Computed values

When Cu2HgSnSTe3 (Cm) is calculated with BEEF-vdW, the density of states within about 0.2 eV of the Fermi energy is 0.078 states/eV per atom. When LaCu3Al2 (P6/mmm) is calculated with MS-PBEl, the atomic volume is 16.8 Å³/atom. We ran r2SCAN on Ni2Mo3O8 (P63mc) (-2% biaxial strain parallel to (0001)) (remark: doubtful: this method may have relaxed the cell to another structure than the given one) and found that its unit cell dimension a is 5.640 Å, its c is 10.34 Å, its density is 6.220 g/cm3, its average nearest-neighbour interatomic distance is 1.940 Å, its shortest O–X distance (X in the first shell) is 1.842 Å and its distance from O to its farthest first-shell neighbor is 2.146 Å. Experimentally, unstrained Ni2Mo3O8 (P63mc) has a = 5.757, c = 9.88 Å (300 K, powder diffraction). When CrGe2F6 (P-1) is calculated with LDA, the calculated band gap E_g is 0.52 eV. When CsCaBi (P4/nmm) (3 GPa) is calculated with LDA, the single-crystal elastic constant C33 is 50.68 GPa, the single-crystal elastic constant C44 is 1.00 GPa, the Poisson's ratio ν_H in the Hill approximation is 0.415, the speed of sound (longitudinal, polycrystalline) is 2.683 km/s, the transverse elastic wave velocity in the polycrystal is 1.023 km/s and the Debye temperature Θ_D from the average sound velocity is 103.7 K. We ran HSE12 on MgV2ZrO6 (R3) (ferromagnetic order) and found that its max. atomic spin moment m_s is 1.874 μB. When Co5In2Ni (R3m) (+2% biaxial strain parallel to (10-10)) is calculated with r2SCAN, the density of states within about 0.2 eV of the Fermi energy is 0.761 states/eV per atom, the spin polarisation in the vicinity of the Fermi level is -58.69 %, the max. atomic spin moment m_s is 2.130 μB, the elastic strain energy is 5.439 meV/atom and the direction-averaged in-plane stress σ_ip (positive for tension) is 3.171 GPa. When Mg4Co2NiZn (R-3m) is calculated with mBEEF (remark: doubtful: it includes the strain energy of another functional's geometry), the enthalpy of formation is -0.07 eV/atom. When Ga3AlPAs3 (P3m1) (-1% biaxial strain in the (10-10) plane) is calculated with SCAN+rVV10, the electron band mass is 0.14 m0. When Hf2ZrTiO8 (I-42m) is calculated with r2SCAN, the enthalpy of formation is -3.72 eV/atom. We ran PBEsol+SOC on PdNi2In (P4/mmm) and found that its magnetization M is 0.15 μB per atom. When Rh4Ga3Ge (R3) (keeping the Co4Ga3Ge lattice) is calculated with WC, the density of states within about 0.2 eV of the Fermi energy is 0.456 states/eV per atom. When L10 NiFe (strained +3.38% in shear between [100] and [001]) is calculated with PBEsol, the magnetization M is 1.57 μB per atom. When unstrained Fe0.5Ni0.5 (alloy, Fm-3m) is measured, the saturation moment per atom is 1.69 μB (experimental value quoted from Swartzendruber et al.). When SnTeS4 (P2/m) is calculated with r2SCAN+D3(BJ) (remark: doubtful), the reciprocal of the direction-averaged inverse hole effective mass is 0.578 m0. We ran r2SCAN on monoclinic WO3 (P21/c) (+1.5% shear strain between [010] and [001]) (remark: doubtful: the cells may differ in a second way, such as a distortion that only some of them made, so their differences needn't come from the stated change) and found that its shear stress is 1.027 GPa. When Ta4InGa (C2/m) is calculated with PBEsol, the atomic volume is 17.7 Å³/atom. We ran SevenNet-l3i5 (machine-learned potential) on Ru3Si4 (C2/m) (remark: without LO-TO splitting) and found that its ω_max(Γ) is 462 cm-1. When Cr3NbHf2N6 (P3m1) is calculated with rMGGAC, the magnetization M is 0.62 μB per atom. We ran r2SCAN on MgAu2F8 (I422) and found that its atomic volume is 13.3 Å³/atom. As measured, MgAu2F8 (P21/c) has a volume of 14.02 Å³/atom (diffraction). When SrYAuS3 (Cmcm) is calculated with r2SCAN, the relative energy vs. the P21/m polymorph is 4.51 meV/atom. We ran r2SCAN on K2HfRuO6 (Fm-3m) and found that its single-crystal elastic constant C44 is 87.88 GPa, its max. atomic spin moment m_s is 1.355 μB, its Poisson's ratio ν_H in the Hill approximation is 0.244, its speed of sound (longitudinal, polycrystalline) is 7.404 km/s, its transverse elastic wave velocity in the polycrystal is 4.306 km/s and its Debye temperature Θ_D from the average sound velocity is 610.5 K. When Cu5AgP (P4/mmm) is calculated with PBEsol, the atomic volume is 13.1 Å³/atom. We ran r2SCAN+rVV10 on ZrTi3Se6Te2 (P3m1) and found that its density of states within about 0.4 eV of the Fermi energy is 0.342 states/eV per atom. We ran r2SCAN-L on Li2HgGeS3Se (Cc) (remark: doubtful: it includes the strain energy of another functional's geometry) and found that its relative energy vs. Cm ordering is 11.74 meV/atom.